PET-OMat-S (machine-learned potential) run on tetragonal Ta2WRu (P4/mmm, #123), uniaxially strained by +3% along [110] finished: average volume per atom = 16.7 Å3/atom
AM05 run on B1 scandium(III) nitride finished: average volume per atom = 11.2 Å3/atom [experiment: volume 10.94 Å³/atom (diffraction)]
WC run on trigonal ZrVN2 (P-3m1, #164) (remark: doubtful) finished: average volume per atom = 10.5 Å3/atom
PBE run on Cu (Fm-3m), -1.5% biaxial strain in the (110) plane finished: average volume per atom = 11.8 Å3/atom [experiment: unstrained Cu (Fm-3m): volume 11.81 Å³/atom (diffraction)]
PBE run on LiCaAlF6 (P-31c) finished: average volume per atom = 12.1 Å3/atom [experiment: volume 11.57 Å³/atom (diffraction)]
Tersoff (force field) run on trigonal carborundum (P3m1, #156) finished: average volume per atom = 9.8 Å3/atom [experiment: SiC (51-layer polytype, R3m): volume 10.34 Å³/atom (diffraction)]
LDA run on cubic In2TlScBr6 (Fm-3m, #225), 8 GPa finished: average volume per atom = 28.3 Å3/atom
PET-OMat-S (machine-learned potential) run on monoclinic PtCu3Sn4 (P2/m, #10), (010) biaxial strain, ε = +1% finished: average volume per atom = 20.0 Å3/atom
PET-OMat-S (machine-learned potential) run on orthorhombic IrNiSi2 (Pmm2, #25) finished: average volume per atom = 12.8 Å3/atom
revPBE run on K2NaYF6 double perovskite finished: average volume per atom = 18.6 Å3/atom
PBE run on rock-salt indium mononitride finished: average volume per atom = 13.0 Å3/atom [experiment: InN (P63mc): volume 15.39 Å³/atom (diffraction)]
PET-MAD-S 1.6 (machine-learned potential) run on tetragonal ZrCuSi2 (P4/nmm, #129), (001) biaxial strain, ε = -2% finished: average volume per atom = 15.2 Å3/atom
rev-vdW-DF2 run on MnNbCl6 (P-31m) finished: average volume per atom = 24.4 Å3/atom
Stillinger-Weber (force field) run on zinc-blende cadmium(II) telluride (F-43m, #216), uniaxially strained by -0.5% along [001] finished: average volume per atom = 34.4 Å3/atom [experiment: unstrained CdTe (F-43m): volume 34.01 Å³/atom (diffraction)]
RPBE run on CaF2-type Si2Ni finished: average volume per atom = 13.7 Å3/atom [experiment: volume 13.17 Å³/atom (diffraction)]
GFN1-xTB (tight binding) run on tetragonal HfSi5N8 (I-4, #82), uniaxially strained by -1.6% along [001] finished: average volume per atom = 11.0 Å3/atom